AlB2-type Al₂Th; DFT-PBEsol; cell volume per atom: 22.8 Å3/atom [measured: volume 23.13 Å³/atom (diffraction)]
LiB₂C₂ in P3̄m1, trigonal; optB86b-vdW; cell volume per atom: 8.2 Å3/atom
ZnTlCsSiTe₄ in C2/c, monoclinic; DFT-HSE06; cell volume per atom: 38.9 Å3/atom
Y₃C₂S in P6₃/mmc, hexagonal; DFT-PBEsol; cell volume per atom: 17.7 Å3/atom
In₄LaTlI₄Br₄ in I4̄, tetragonal; DFT-r2SCAN; cell volume per atom: 38.1 Å3/atom
NiHoSrH₅ in Pbcm, orthorhombic; DFT-r2SCAN; cell volume per atom: 11.0 Å3/atom
CuRaRb₂ in P3̄m1, trigonal; DFT-r2SCAN; cell volume per atom: 61.8 Å3/atom
CoLi₄H₅ in I4/m, tetragonal; DFT-r2SCAN; cell volume per atom: 7.4 Å3/atom
ReAl2Si in P42/mnm; DFT-r2SCAN; cell volume per atom: 17.7 Å3/atom
RuCo₃N₄ in P4̄3m, cubic; DFT-r2SCAN; cell volume per atom: 10.1 Å3/atom
FeAlO₄H₂ in Pmn2₁, orthorhombic; r²SCAN+rVV10; cell volume per atom: 8.5 Å3/atom
AgHg2GaTe4 in I-42m; HSE06+D3; cell volume per atom: 31.3 Å3/atom